Simulation summary

Calculations on KAuC2 in P42/mmc ((001) biaxial strain, ε = +2.4%) with GGA-PBEsol (remark: without LO-TO splitting) yield a top optical phonon of 1923 cm⁻¹. Experiment gives unstrained KAuC2 (P4/mmm) a highest zone-centre phonon of 1997 cm⁻¹ (powder, Raman).
Calculations on YPd4Ag in F-43m with GGA-PBEsol (remark: without LO-TO splitting) yield a top optical phonon of 308 cm⁻¹.
With r²SCAN+D4, we obtain for K2TlAsI6 in R3 (remark: without LO-TO splitting) a top optical phonon of 131 cm⁻¹.
Calculations on LaZr2Ir2 in I4/mmm with GGA-PBEsol (remark: without LO-TO splitting) yield a top optical phonon of 231 cm⁻¹.
Calculations on InMnGaF6 in P312 ((0001) biaxial strain, ε = -3%) with HSE (remark: without LO-TO splitting) yield a top optical phonon of 517 cm⁻¹.
Calculations on CaLaAsTe in R3m (using the CaLaAsSe cell parameters) with r²SCAN (remark: without LO-TO splitting) yield a top optical phonon of 231 cm⁻¹.
Calculations on Y3ScO6 in R-3 with r²SCAN (remark: without LO-TO splitting) yield a top optical phonon of 636 cm⁻¹.
With GGA-PBEsol, we obtain for Ti4TaAg3 in P4/mmm (remark: without LO-TO splitting) a top optical phonon of 232 cm⁻¹.